- RuCo (Pm$\bar{3}$m, No. 221): SevenNet-l3i5 (machine-learned potential) formation energy from the elements 0.2 eV/atom
- MnPdNi$_6$ (P4/mmm, No. 123): PBEsol formation energy from the elements 0.0 eV/atom
- tetragonal perovskite lead titanium oxide: PBE+rVV10L (remark: doubtful: it relaxed to a cell whose proportions differ from the given one's by over 8%) formation energy from the elements -2.4 eV/atom; vs measured: formation enthalpy -286.5 kcal/mol (distorted CaTiO3 type, 298 K)
- SnZnO$_2$ (P$\bar{6}$m2, No. 187): MACE-MPA-0 (machine-learned potential) formation energy from the elements -1.0 eV/atom
- copper(I) aluminate (I$\bar{4}$2d, No. 122): PBE+D3(BJ) formation energy from the elements -1.9 eV/atom
- LiPbTiH$_6$ (P4/nmm, No. 129): vdW-DF-cx (remark: doubtful: it includes the strain energy of another functional's geometry) formation energy from the elements 0.1 eV/atom
- AgPd2FeO4 (C2/m): PBEsol (remark: doubtful) formation energy from the elements -0.6 eV/atom
- Sn2ScTaO6 (Fm-3m): PBEsol formation energy from the elements -2.3 eV/atom
- CeAuSn (P6$_3$mc, No. 186): PBE+D3 (remark: doubtful: it includes the strain energy of another functional's geometry) formation energy from the elements -0.7 eV/atom
- Zr4AlPb (P-6m2): PBE (remark: doubtful: it includes the strain energy of another functional's geometry) formation energy from the elements -0.3 eV/atom
- Ge$_2$Al$_2$O$_5$ (P$\bar{3}$m1, No. 164): rev-vdW-DF2 formation energy from the elements -2.0 eV/atom
- CaGa$_2$Sb$_2$ (R$\bar{3}$m, No. 166): PBE formation energy from the elements -0.4 eV/atom
- rhombohedral Ca2LaO6Ru (No. 148): RPBE (remark: not the ground state) formation energy from the elements -2.4 eV/atom
- silver indium ditelluride (I$\bar{4}$2d, No. 122): PBEsol formation energy from the elements -0.2 eV/atom; vs measured: formation enthalpy -123 kJ/mol
- Pb$_3$S$_2$Te (P$\bar{3}$m1, No. 164): PET-MAD-S 1.6 (machine-learned potential) formation energy from the elements -0.6 eV/atom
- BiSb3S6 (R3m): SevenNet-l3i5+D3(BJ) (machine-learned potential) formation energy from the elements -0.4 eV/atom
- ZnTeCl (P21/m): LDA (remark: doubtful: it includes the strain energy of another functional's geometry) formation energy from the elements -0.7 eV/atom
- HfNbCSi (R3m, No. 160): vdW-DF-cx (remark: doubtful: it includes the strain energy of another functional's geometry) formation energy from the elements -0.6 eV/atom
- EuAu5 (P6/mmm): PBEsol formation energy from the elements -0.4 eV/atom
- wurtzstannite copper zinc tin sulfide: PBEsol formation energy from the elements -0.5 eV/atom; vs measured: Cu2ZnSnS4 (I-4): formation enthalpy -468 kJ/mol (at 298 K, by reaction calorimetry from simple sulphides)
- Ga6PAs5 (P3m1): PBEsol formation energy from the elements -0.3 eV/atom
- NaLi7O4 (P-43m): PBE+D2 formation energy from the elements -2.0 eV/atom
- TiCoAl2 (Fm-3m): r2SCAN formation energy from the elements -0.3 eV/atom
- Au2Cu2In3Sn (Pmm2): PET-OMat-S (machine-learned potential) formation energy from the elements -0.1 eV/atom
- CaPbTi$_2$O$_6$ (Amm2, No. 38): r2SCAN (remark: doubtful: it includes the strain energy of another functional's geometry) formation energy from the elements -3.0 eV/atom
- Mo$_2$Nb$_4$C$_3$N$_3$ (P3m1, No. 156): vdW-DF formation energy from the elements -0.7 eV/atom
- CsCl-type indium(II) selenide: revTPSS (remark: doubtful: it includes the strain energy of another functional's geometry) formation energy from the elements -0.3 eV/atom; vs measured: InSe (rhombohedral, R3m): formation enthalpy -118 kJ/mol (298 K)
- SrAg$_4$CaO$_4$ (C2, No. 5): r2SCAN+rVV10 (remark: doubtful: it includes the strain energy of another functional's geometry) formation energy from the elements -1.3 eV/atom
- Au$_3$Zn (R$\bar{3}$m, No. 166): PET-OMat-S (machine-learned potential) formation energy from the elements -0.1 eV/atom
- Mn$_2$RuPtP$_2$ (Pmn2$_1$, No. 31): MACE-MPA-0 (machine-learned potential) formation energy from the elements -0.5 eV/atom
- HfTiGe2 (Pmn21): PBE formation energy from the elements -0.6 eV/atom
- LuInGa$_2$O$_6$ (Cm, No. 8): MACE-MPA-0 (machine-learned potential) formation energy from the elements -2.3 eV/atom